We ran DFT-HSE06 on AsCrNiO5 (C2/c) and found that its calculated direct band gap is 3.45 eV and its volumetric mass density is 4.82 g/cm3.
We ran DFT-PBE on Ir3W (P6_3/mmc) and found that its volume per atom is 14.8 Å³/atom.
We ran DFT-HSE06 on Br2CdCl2Cs2 (P2_1/m) and found that its calculated E_gap is 5.01 eV.
When SiSn2Ti5 (I4/mcm) is calculated with DFT-PBE, the calculated E_gap is 0.00 eV.
When LiCaLaP2 (Cmc21) is calculated with DFT-r2SCAN, the enthalpy of formation is -1.38 eV/atom.
When RbSbTe2 (R-3m) is calculated with an optimally tuned hybrid (PBE-based), the optimally tuned short-range exact-exchange fraction is 21.3 % and the mean-square spread of the Wannier orbital chosen for optimal tuning is 4.86 Å².
We ran r2SCAN+rVV10 on Br3CuRb (Pm-3m) and found that its volumetric mass density is 4.86 g/cm3, its energy above the convex hull of competing phases is 10 meV/atom, its energy of cohesion is 2.94 eV/atom and its Fermi-level density of states is 0.31 per eV per atom.
When CoZrBr6 (P21) is calculated with r2SCAN+U, the volumetric mass density is 3.67 g/cm3 and the energy above the convex hull of competing phases is 25 meV/atom.
When β-pentalithium aluminate is calculated with DFT-HSE06, the calculated E_gap is 6.79 eV.
When GeLi2Se4Zn (I-4) is calculated with HSEsol, the volume per atom is 22.8 Å³/atom. As measured, GeLi2Se4Zn (Pc) has a volume of 23.15 Å³/atom (296 K, diffraction).
When monoclinic cobalt monogermanide is calculated with DFT-r2SCAN, the magnetic moment per atom is 0.00 Bohr magnetons per atom.
We ran DFT-HSE06 on LiSe2Y (R-3m) and found that its calculated direct band gap is 3.65 eV.